Formula, Space group, Case, Functional, Remark, Result, expt.
PbCdSSe, R3m, at 4 GPa, r2SCAN+D3(BJ), -, hole effective mass m_h* harmonically averaged over directions 0.423 m₀, -
monoclinic Ge2Sb2SeTe4, "Cm, monoclinic", -, PET-OMat-S (machine-learned potential), without LO-TO splitting, highest phonon wavenumber at q = 0 (without LO–TO splitting) 162 cm⁻¹, -
orthorhombic ordered Ge0.5Si0.5O2, "Cmmm, orthorhombic", [001] axis strained uniaxially by +1.2%, rigid-ion Morse (force field), without LO-TO splitting, highest phonon wavenumber at q = 0 (without LO–TO splitting) 999 cm⁻¹, -
GaAlN2, P3m1, +3% uniaxial strain along [0001], revPBE+D3(BJ), -, calculated lowest direct band-gap energy E_dir 2.702 eV, -
MnPt, P4/mmm, -, LAK, doubtful: it relaxed to a cell whose proportions differ from the given one's by over 8%, calculated band gap E_g 0.00 eV, "band gap = 0 eV (metallic, no gap)"
CoNi4Si10, Immm, -, PET-OMat-S (machine-learned potential), -, volume 13.1 Å^3/atom, -
Sc2VRhSi3, Pnma, -, DFT (PBE), -, volume 16.0 Å^3/atom, -
Sc2GaN3, P-3m1, -, LAK, doubtful: it includes the strain energy of another functional's geometry, formation enthalpy -1.42 eV atom⁻¹, -